Computed values

Crystal, Symmetry, System, lab value, Theory, Remark, Maximum zone-center phonon frequency (no LO-TO splitting) [1/cm]
antifluorite K₂O, -, -0.8% uniaxial strain along [111], -, LDA, without LO-TO splitting, 245
rhombohedral RuBiO₃, "R3̄, No. 148", -, -, PBE+D3(BJ), without LO-TO splitting, 497
anti-ReO3 Cu₃N, -, -3.6% uniaxial strain along [001], "Cu3N (cubic anti-ReO3, Pm-3m): highest zone-centre phonon 629.1 cm⁻¹ (film, FTIR reflectivity and transmissivity)", PBEsol, without LO-TO splitting, 833
tetragonal TaRuCoAl, "P4mm, No. 99", +0.75% biaxial strain in the (001) plane, -, PET-OMAD-S (machine-learned potential), without LO-TO splitting, 379
tetragonal LaZnSbSe, "P4/nmm, No. 129", -, -, SevenNet-l3i5 (machine-learned potential), doubtful: it relaxed to a cell whose proportions differ from the given one's by over 8%; without LO-TO splitting, 162
CdS, P63mc, on the lattice of CdSe, "CdS (F-43m): highest zone-centre phonon 246 cm⁻¹ (film, 4.1 nm, 100 K, in situ resonant Raman)", PET-OMAD-S (machine-learned potential), without LO-TO splitting, 245
rocksalt TaC, "Fm3̄m, No. 225", -1.5% uniaxial strain along [001], -, PET-MAD-S 1.6 (machine-learned potential), without LO-TO splitting, 564
hexagonal K₅AgTe₃, "P6̄2m, No. 189", -, -, LDA, without LO-TO splitting, 159